{"formula": "Na₂O₇SrTa₂", "sg": "I4mm", "xc": "DFT-r2SCAN", "calculated Eg [eV]": 2.54}
{"formula": "CMgO₃", "sg": "Pnma", "xc": "DFT-HSE06", "calculated Eg [eV]": 6.74}
{"formula": "vacancy-ordered double perovskite Br₆Cs₂Pd", "experiment": "band gap 1.58 eV (single crystal, diffuse reflectance)", "xc": "an optimally tuned hybrid with spin-orbit coupling", "calculated Eg [eV]": 2.15}
{"formula": "FeO", "sg": "C2/c", "xc": "r2SCANh", "calculated Eg [eV]": 1.80}
{"formula": "I₆LuTl₃", "sg": "C2", "xc": "DFT-HSE06", "calculated Eg [eV]": 3.57}
{"formula": "BiLiO₈W₂", "sg": "I-4", "xc": "DFT-HSE06", "calculated Eg [eV]": 4.24}
{"formula": "ZnCrF6", "sg": "R-3", "xc": "DFT-HSE06", "calculated Eg [eV]": 3.09}
{"formula": "K2HgGeSe4", "sg": "I-42m", "xc": "r2SCAN+rVV10", "calculated Eg [eV]": 1.77}
{"formula": "aragonite-type BNdO₃", "xc": "DFT-PBE", "remark": "4f levels left out", "calculated Eg [eV]": 4.68}
{"formula": "KNaO₅Si₂", "sg": "P2₁", "xc": "DFT-r2SCAN", "calculated Eg [eV]": 5.11}
{"formula": "CaN₂Ti", "sg": "R-3m", "xc": "DFT-HSE06", "calculated Eg [eV]": 0.85}
{"formula": "AgLiS", "sg": "Cmme", "xc": "DFT-r2SCAN", "calculated Eg [eV]": 2.12}